DFT results

Cr<sub>5</sub>InS<sub>8</sub> (No. 12); vdW-DF2; net spin moment: 1.06 Bohr magnetons per atom
Mo<sub>3</sub>Ru<sub>7</sub> (No. 187), using the Ru<sub>7</sub>Co<sub>3</sub> cell parameters; GGA-PBEsol; density of states within about 0.2 eV of the Fermi energy: 0.810 states/eV per atom
C<sub>6</sub>Cl<sub>4</sub>O<sub>2</sub> (No. 14), at 1.5 GPa; r2SCAN+D3(BJ); volume per atom: 15.2 Å³/atom [measured: C6Cl4O2 (P21/c) at ambient pressure: volume 16.71 Å³/atom (123 K, diffraction)]
MoPt2Se6 (C2/m); HSE; net spin moment: 0.23 Bohr magnetons per atom
IrSn<sub>2</sub>U (No. 71); MS1 (remark: doubtful: it includes the strain energy of another functional's geometry); heat of formation: -0.17 eV atom⁻¹
Fe2CrCSn (P4/mmm); rVV10 (remark: doubtful); heat of formation: 0.09 eV atom⁻¹
cubic Br<sub>6</sub>K<sub>2</sub>Sn; SCAN (remark: doubtful: it includes the strain energy of another functional's geometry); heat of formation: -1.45 eV atom⁻¹ [measured: Br6K2Sn (phase not stated): formation enthalpy -1218 kJ/mol (298 K)]
C<sub>4</sub>MoV<sub>3</sub> (No. 123); r²SCAN; heat of formation: -0.41 eV atom⁻¹